Simulation summary

crystal & symmetry & case & method & remark & result & measured \\
\hline
cubic spinel Ge$_{3}$N$_{4}$ & - & neutral Vac$_\text{Ge}$ center (4-fold site), simulation box of 28 atoms & PBE0@PBE & doubtful & calculated widest gap near the Fermi level 1.782 eV & - \\
CdZnSSe & P3m1 & N substituting for S, under -1% of biaxial strain in the (0001) plane (on the ordered crystal's own axes), 1 in 9 & PBE+D3 & doubtful: it includes the strain energy of another functional's geometry & substitution energy 3.47 eV & - \\
GeHfN$_{4}$O$_{2}$Si$_{2}$ & P1 & - & GGA-PBE & - & density 4.707 g/cm³; mean distance to the nearest neighbour 1.742 Å; lattice constant a 5.182 Å; lattice constant b 5.527 Å; lattice constant c 5.530 Å; mean distance from Ge to its 4 nearest neighbours 1.829 Å & - \\
GeW & P2$_{1}$3 & (001)-oriented surface, thickness t = 10.0 Å & r²SCAN & - & surface energy 1.82 J/m² & - \\
HgMg$_{2}$ & Pnma & neutral Vac$_\text{Mg}$ center (site 1 of 2), supercell size: 24 atoms, chemical potential limit: Mg-rich & PET-OMat-S (machine-learned potential) & - & formation energy 0.67 eV & - \\
Mg$_{3}$N$_{8}$Si$_{4}$Zn & P1 & - & PET-OMAD-S (machine-learned potential) & - & volume 10.6 Å³ per atom & - \\
Mg$_{2}$N$_{4}$SiSn & Pc & - & MACE-MPA-0 (machine-learned potential) & - & shear modulus (Hill average) 72.85 GPa; Young's modulus (Hill average) 185.2 GPa; highest zone-centre vibration of the computed cell 719.2 cm⁻¹ & - \\
4H-Ag & - & (0001)-oriented surface, thickness t = 7.2 Å & GGA-PBE & - & mean distance to the nearest neighbour 2.922 Å; distance between the film's outermost nuclei 4.787 Å; shortest distance between two atoms 2.922 Å & - \\
cinnabar-type CdTe & - & (10-10)-oriented surface, thickness t = 13.3 Å & GGA-PBE & - & mean distance to the nearest neighbour 2.773 Å; distance between the film's outermost nuclei 14.03 Å; shortest distance between two atoms 2.754 Å & - \\
AlB2-type TiB2 & P6/mmm & (11-20) surface, 7.5 Å film & DFT-LDA & - & work function 4.71 eV & TiB2 (P6/mmm): work function = 4.19 eV \\
YIn2GaN4 & Cm & - & GGA-PBE & - & formation energy -0.35 eV per atom & - \\
ordered AlP$_{0.25}$As$_{0.75}$ & Cm & (010)-oriented surface, thickness t = 10.0 Å & DFT-LDA & - & ionization energy 5.48 eV & - \\
AlCo & P4/mmm & - & DFT-LDA & - & bulk modulus 208 GPa & AlCo (Pm-3m): bulk modulus = 162 GPa \\
InSbSeTe2 & R3m & - & r2SCAN+D3(BJ) & doubtful: it includes the strain energy of another functional's geometry & formation energy -0.28 eV per atom & - \\
BiCuOTe & P4/nmm & (100)-oriented surface, thickness t = 8.0 Å & PBE+D3(BJ) & doubtful: it includes the strain energy of another functional's geometry & surface energy 0.67 J/m² & - \\
Al$_{3}$GaSe$_{3}$Te & Cm & - & PET-OMAD-S+D3(BJ) (machine-learned potential) & - & shear modulus (Hill average) 20.30 GPa; Young's modulus (Hill average) 51.06 GPa; highest zone-centre vibration of the computed cell 442.6 cm⁻¹ & - \\
In$_{3}$Te$_{4}$ & R-3m & isolated sheet, 1-layer & PBE+D3 & - & work function 4.91 eV & - \\
ordered Si$_{0.75}$Ge$_{0.25}$O$_{2}$ & C2 & - & GGA-PBEsol & - & volume 14.8 Å³ per atom & - \\
BaLiO$_{6}$ReSr & F-43m & - & GGA-PBE & - & density 6.486 g/cm³; mean distance to the nearest neighbour 2.117 Å; lattice constant a 8.075 Å; mean distance from Ba to its 12 nearest neighbours 2.857 Å; mean distance from Sr to its 12 nearest neighbours 2.857 Å & - \\
Al2PSb & R3m & - & PET-OMat-S (machine-learned potential) & - & volume 25.3 Å³ per atom & - \\
TiRuV4W2O20 & Pm & - & GGA-PBEsol & doubtful: it includes the strain energy of another functional's geometry & formation energy -2.12 eV per atom & - \\
ordered W$_{0.5}$Mo$_{0.5}$Se$_{2}$ & P-1 & Sb$_\text{Mo}$ center, site fraction 1/4 & PBE+rVV10L & - & largest spin moment on one atom 0.265 μB & - \\
ordered In$_{0.25}$Al$_{0.75}$As & Cm & (010)-oriented surface, thickness t = 8.2 Å & GGA-PBEsol & - & ionization energy 5.41 eV & - \\
S$_{4}$Se$_{2}$Sn$_{3}$ & P-1 & - & MACE-MPA-0+D3(BJ) (machine-learned potential) & - & lowest optical phonon at the zone centre (negative if imaginary) 69.10 cm⁻¹ & - \\